Simulation summary

At the DFT (LDA) level, cubic Cu3Zn3P4 in P-43m shows a density of states N(E) averaged over approximately E_F ± 0.2 eV of 0.365 states/eV per atom.
At the DFT-PBE level, rhombohedral Li3Ga2 in R-3m shows a density of states N(E) averaged over approximately E_F ± 0.2 eV of 0.191 states/eV per atom.
At the PBE+rVV10L level, tetragonal Ca2CuFeO4 in P4/mmm (biaxial ε_∥ = +1.2%, (001) plane) shows a density of states N(E) averaged over approximately E_F ± 0.2 eV of 0.335 states/eV per atom, a spin polarization near the Fermi level of -54.24 %, a largest local magnetic moment (spin contribution) of 3.055 μ_B, an elastic strain energy of 3.492 meV/atom and a mean in-plane stress (negative in compression) of 4.507 GPa.
According to DFT-PBEsol, a nanosheet of HfTiTe6 has a density of states N(E) averaged over approximately E_F ± 0.2 eV of 0.383 states/eV per atom.
At the DFT-PBE level, orthorhombic MoAg in Cmmm (+2% [001] uniaxial strain) shows a density of states N(E) averaged over approximately E_F ± 0.2 eV of 0.737 states/eV per atom, an elastic strain energy of 2.672 meV/atom and a longitudinal stress in uniaxial tension (+) or compression (−) of 2.298 GPa.
At the revPBE level, rhombohedral Nb3V3Mn2 in R3m shows a density of states N(E) averaged over approximately E_F ± 0.2 eV of 1.087 states/eV per atom.
At the DFT (LDA) level, orthorhombic Cu3Sn in Pmmn shows a density of states N(E) averaged over approximately E_F ± 0.2 eV of 0.285 states/eV per atom.
At the DFT-PBE level, orthorhombic IrSnO4 in Cmmm (biaxial ε_∥ = +1%, (100) plane) shows a density of states N(E) averaged over approximately E_F ± 0.2 eV of 0.460 states/eV per atom, a spin polarization near the Fermi level of -8.90 %, a largest local magnetic moment (spin contribution) of 0.326 μ_B, an elastic strain energy of 3.493 meV/atom and a mean in-plane stress (negative in compression) of 4.964 GPa.
According to DFT-PBEsol, orthorhombic Ru3Ir in Pmm2 has a density of states N(E) averaged over approximately E_F ± 0.2 eV of 0.818 states/eV per atom.
At the DFT-r2SCAN level, face-centered cubic Co shows a density of states N(E) averaged over approximately E_F ± 0.2 eV of 0.649 states/eV per atom, a mean carrier speed at the Fermi energy of 5.397 10⁵ m/s, a spin polarization near the Fermi level of -60.71 % and a largest local magnetic moment (spin contribution) of 1.909 μ_B. In experiments on Co (cubic close-packed (fcc), nanocrystalline, Fm-3m), the ordered moment is 1.8 μB (film, 21.6 nm, for Co, 300 K, SQUID magnetometry).
At the DFT-PBEsol level, Ni2MnIn in Fm-3m shows a density of states N(E) averaged over approximately E_F ± 0.2 eV of 0.665 states/eV per atom, a mean carrier speed at the Fermi energy of 4.684 10⁵ m/s, a spin polarization near the Fermi level of -32.30 % and a largest local magnetic moment (spin contribution) of 3.463 μ_B. When it is measured, the ordered moment is 3.7 μB (for Mn, 15 K, XMCD).
At the revPBE level, cubic NbP in Fm-3m shows a density of states N(E) averaged over approximately E_F ± 0.2 eV of 0.763 states/eV per atom.
According to DFT-PBEsol, trigonal InAl2N2As in P3m1 has a density of states N(E) averaged over approximately E_F ± 0.2 eV of 0.139 states/eV per atom.
According to WC, TaMoC2 in R-3m (at 3 GPa) has a density of states N(E) averaged over approximately E_F ± 0.2 eV of 0.442 states/eV per atom and a mean carrier speed at the Fermi energy of 5.724 10⁵ m/s.
According to DFT-PBE, rhombohedral Cr2AlNbS6 in R3 has a density of states N(E) averaged over approximately E_F ± 0.2 eV of 0.301 states/eV per atom, a spin polarization near the Fermi level of -72.59 % and a largest local magnetic moment (spin contribution) of 2.617 μ_B.
According to PBEsol+SOC, hexagonal WC in P-6m2 has a density of states N(E) averaged over approximately E_F ± 0.2 eV of 0.156 states/eV per atom and a mean carrier speed at the Fermi energy of 4.737 10⁵ m/s.